Simulation summary

GaAu$_2$Sr (space group R-3m, #166) by LDA -> density of states within about 0.2 eV of the Fermi level 0.435 states/eV per atom, mean Fermi velocity 8.229 10⁵ m/s
SnHgCu$_2$STe$_3$ (space group Cm, #8), at 3 GPa by r²SCAN -> density of states within about 0.2 eV of the Fermi level 0.045 states/eV per atom
Rh$_2$Ni (space group Immm, #71), in the IrRh$_2$ lattice by MS2 -> density of states within about 0.2 eV of the Fermi level 1.327 states/eV per atom, mean Fermi velocity 2.610 10⁵ m/s, spin polarisation near the Fermi level 6.44 %, largest spin moment on one atom 1.002 μB
GaZnCuBa (space group R3m, #160) by TM -> density of states within about 0.2 eV of the Fermi level 0.622 states/eV per atom, mean Fermi velocity 4.403 10⁵ m/s
Ir$_3$Nb (space group Pm-3m, #221) by TASK -> density of states within about 0.2 eV of the Fermi level 0.325 states/eV per atom, mean Fermi velocity 7.052 10⁵ m/s
CoRuVSi$_3$ (space group R3m, #160), +2% isotropic strain within the (0001) plane by HSE06 -> density of states within about 0.2 eV of the Fermi level 0.417 states/eV per atom, energy relative to the unstrained cell 11.62 meV/atom, mean in-plane stress, positive in tension 6.526 GPa
CuCaAs (space group P6$_3$/mmc, #194) by PBEsol (remark: doubtful: the average over energy may be far from the value at the Fermi level itself, and can even change the other way) -> density of states within about 0.2 eV of the Fermi level 0.165 states/eV per atom
CoNi (space group Pm-3m, #221) by r2SCAN+SOC -> density of states within about 0.2 eV of the Fermi level 1.112 states/eV per atom, largest spin moment on one atom 1.989 μB, largest orbital moment on one atom, in size 0.083 μB [measured: CoNi (alloy, Fm-3m): ordered moment 1.8 μB (for Co, neutron diffuse scattering)]
Hf3ZrN3 (space group R3m) by HSEsol -> density of states within about 0.2 eV of the Fermi level 0.449 states/eV per atom
half-Heusler CuMgBi (space group F-43m) by TASK -> density of states within about 0.2 eV of the Fermi level 0.074 states/eV per atom
Cr$_2$NbSi (space group Ama2, #40) by r²SCAN -> density of states within about 0.2 eV of the Fermi level 0.621 states/eV per atom
CuLaO$_3$ (space group R-3c, #167) by PBEsol -> density of states within about 0.2 eV of the Fermi level 0.272 states/eV per atom
TiW2Al2 (space group P4/mbm) by mBEEF -> density of states within about 0.2 eV of the Fermi level 0.351 states/eV per atom
Pt3Al (space group Pm-3m), -2.25% uniaxial strain along [111] by mBEEF -> density of states within about 0.2 eV of the Fermi level 0.560 states/eV per atom, mean Fermi velocity 4.080 10⁵ m/s, energy relative to the unstrained cell 8.628 meV/atom, uniaxial stress, positive in tension -8.770 GPa
Al$_4$AgCuIr$_2$ (space group C222, #21) by PBEsol -> density of states within about 0.2 eV of the Fermi level 0.084 states/eV per atom, shear modulus (Hill average) 97.10 GPa, Young's modulus (Hill average) 247.9 GPa, Poisson's ratio (Hill average) 0.276, longitudinal speed of sound in a polycrystal 5.619 km/s, transverse speed of sound in a polycrystal 3.124 km/s
Ga4N3Sb (space group P3m1), on the lattice of Ga4N3As by rSCAN -> density of states within about 0.2 eV of the Fermi level 0.284 states/eV per atom